crystal	symmetry	lab value	theory	remark	result
FeAl6Ge2	P-62m	-	r²SCAN	the magnetic order is undecided	maximum atomic magnetic moment μ_max 1.01 μ_B; net magnetization 0.00 T; absolute spin polarisation at the Fermi level 0.00 %; E(lowest non-FM order) − E(FM) -3 meV per magnetic atom
As2F2MgO8V2	P1	-	r2SCAN+U	-	maximum atomic magnetic moment μ_max 1.50 μ_B; net magnetization 0.00 T; E(lowest non-FM order) − E(FM) -2 meV per magnetic atom
Sc4CoNi2	I4/mmm	-	r²SCAN	-	maximum atomic magnetic moment μ_max 1.35 μ_B; net magnetization 0.16 T; absolute spin polarisation at the Fermi level 32 %; E(lowest non-FM order) − E(FM) 17 meV per magnetic atom
Cr5Si	Cmmm	-	r²SCAN	-	maximum atomic magnetic moment μ_max 2.23 μ_B; net magnetization 0.00 T; absolute spin polarisation at the Fermi level 0.00 %; E(lowest non-FM order) − E(FM) -115 meV per magnetic atom
MnPRu	Pnma	-	r²SCAN	-	maximum atomic magnetic moment μ_max 3.77 μ_B; net magnetization 0.00 T; absolute spin polarisation at the Fermi level 0.00 %; E(lowest non-FM order) − E(FM) -55 meV per magnetic atom
Nd2CoS	Cmcm	-	r²SCAN	4f moments left out	maximum atomic magnetic moment μ_max 1.61 μ_B; net magnetization 0.00 T; absolute spin polarisation at the Fermi level 0.00 %; E(lowest non-FM order) − E(FM) -56 meV per magnetic atom
F6MnPd	R-3	-	r²SCAN	the magnetic order is undecided	maximum atomic magnetic moment μ_max 2.37 μ_B; net magnetization 0.12 T; E(lowest non-FM order) − E(FM) -16 meV per magnetic atom
Na2ReBr6	R-3	-	r2SCAN+rVV10	-	maximum atomic magnetic moment μ_max 2.00 μ_B; net magnetization 0.00 T; E(lowest non-FM order) − E(FM) -9 meV per magnetic atom
Sc2S	P-3m1	-	r²SCAN	-	maximum atomic magnetic moment μ_max 0.27 μ_B; net magnetization 0.00 T; absolute spin polarisation at the Fermi level 0.00 %; E(lowest non-FM order) − E(FM) -15 meV per magnetic atom
eta-Cu3OTi3	-	-	r²SCAN	-	maximum atomic magnetic moment μ_max 0.26 μ_B; net magnetization 0.19 T; absolute spin polarisation at the Fermi level 11 %; E(lowest non-FM order) − E(FM) 12 meV per magnetic atom
AuNi2O6Te	P1	-	r2SCAN+U	-	maximum atomic magnetic moment μ_max 1.69 μ_B; net magnetization 0.00 T; E(lowest non-FM order) − E(FM) -21 meV per magnetic atom
CaFeLaO6W	P1	-	r2SCAN+U	-	maximum atomic magnetic moment μ_max 3.42 μ_B; net magnetization 0.00 T; E(lowest non-FM order) − E(FM) -30 meV per magnetic atom
InMn2Mo3Se8	R-3m	-	r²SCAN	the magnetic order is undecided	maximum atomic magnetic moment μ_max 4.24 μ_B; net magnetization 0.25 T; E(lowest non-FM order) − E(FM) -62 meV per magnetic atom
BaNiO5Y2	Immm	-	r²SCAN	-	maximum atomic magnetic moment μ_max 1.54 μ_B; net magnetization 0.00 T; E(lowest non-FM order) − E(FM) -87 meV per magnetic atom
GeMnY	Pnma	-	r2SCAN+rVV10	-	maximum atomic magnetic moment μ_max 3.82 μ_B; net magnetization 0.00 T; absolute spin polarisation at the Fermi level 0.00 %; E(lowest non-FM order) − E(FM) -78 meV per magnetic atom
Sr4Fe3O10	I4/mmm	-	r²SCAN	the magnetic order is undecided	maximum atomic magnetic moment μ_max 3.28 μ_B; net magnetization 0.67 T; absolute spin polarisation at the Fermi level 41 %; E(lowest non-FM order) − E(FM) 1 meV per magnetic atom
Ba2NbVO6	I4/mmm	-	r²SCAN	the magnetic order is undecided	maximum atomic magnetic moment μ_max 1.42 μ_B; net magnetization 0.00 T; absolute spin polarisation at the Fermi level 0.00 %
β-VO(SO4)	Pnma	-	r2SCAN+U	-	maximum atomic magnetic moment μ_max 0.74 μ_B; net magnetization 0.00 T; E(lowest non-FM order) − E(FM) -3 meV per magnetic atom
Gd4Te7	Pban	-	r²SCAN	the magnetic order is undecided	maximum atomic magnetic moment μ_max 7.06 μ_B; net magnetization 0.00 T; absolute spin polarisation at the Fermi level 0.00 %; E(lowest non-FM order) − E(FM) -3 meV per magnetic atom
Cu4FeLiO8	F-43m	-	r2SCAN+U	-	maximum atomic magnetic moment μ_max 3.72 μ_B; net magnetization 0.25 T; E(lowest non-FM order) − E(FM) -115 meV per magnetic atom
Ac6IrO12	R-3	-	r²SCAN	-	maximum atomic magnetic moment μ_max 1.22 μ_B; net magnetization 0.00 T; E(lowest non-FM order) − E(FM) -2 meV per magnetic atom
calcite-type vanadium(III) borate	-	net moment 0.362 μB/atom (from static magnetisation)	r²SCAN	-	maximum atomic magnetic moment μ_max 1.60 μ_B; net magnetization 0.52 T; E(lowest non-FM order) − E(FM) 11 meV per magnetic atom
F8NaSr2U	I4/mmm	-	r2SCAN+U	the magnetic order is undecided	maximum atomic magnetic moment μ_max 2.57 μ_B; net magnetization 0.19 T; E(lowest non-FM order) − E(FM) 0.0 meV per magnetic atom
CdMn2SnO6	R3	-	r²SCAN	-	maximum atomic magnetic moment μ_max 3.94 μ_B; net magnetization 0.82 T; E(lowest non-FM order) − E(FM) 30 meV per magnetic atom
AlF6KNi	Imma	-	r2SCAN+U	-	maximum atomic magnetic moment μ_max 1.75 μ_B; net magnetization 0.00 T; E(lowest non-FM order) − E(FM) -3 meV per magnetic atom
Pu2AlSi2	Immm	-	r²SCAN	the magnetic order is undecided	maximum atomic magnetic moment μ_max 4.90 μ_B; net magnetization 1.24 T; absolute spin polarisation at the Fermi level 44 %
CuMnVO4	Cmcm	-	r2SCAN+U+rVV10	-	maximum atomic magnetic moment μ_max 4.18 μ_B; net magnetization 0.00 T; E(lowest non-FM order) − E(FM) -7 meV per magnetic atom
Ge2Ni2Pu	I4/mmm	-	r²SCAN	-	maximum atomic magnetic moment μ_max 4.94 μ_B; net magnetization 0.00 T; absolute spin polarisation at the Fermi level 0.00 %; E(lowest non-FM order) − E(FM) -13 meV per magnetic atom
Ti4Zn2O	C2/m	-	r²SCAN	-	maximum atomic magnetic moment μ_max 0.42 μ_B; net magnetization 0.00 T; absolute spin polarisation at the Fermi level 0.00 %; E(lowest non-FM order) − E(FM) -12 meV per magnetic atom
BaCr3O14P4	P2_1/c	-	r2SCAN+U	-	maximum atomic magnetic moment μ_max 3.15 μ_B; net magnetization 0.00 T; E(lowest non-FM order) − E(FM) -7 meV per magnetic atom
CrO5P	P4/n	-	r2SCAN+U+rVV10	-	maximum atomic magnetic moment μ_max 0.83 μ_B; net magnetization 0.15 T; E(lowest non-FM order) − E(FM) 1 meV per magnetic atom
TbCrTeO6	P-31c	-	r2SCAN+U	4f moments left out	maximum atomic magnetic moment μ_max 2.43 μ_B; net magnetization 0.00 T; E(lowest non-FM order) − E(FM) -5 meV per magnetic atom